Crystal  System  experiment  Functional  Atomic volume [Å³ per atom]
β-MoSi2  (10-10) biaxial strain, ε = +1.2%  unstrained MoSi2 (I4/mmm): volume = 13.42 Å³/atom (diffraction)  BEEF-vdW  13.7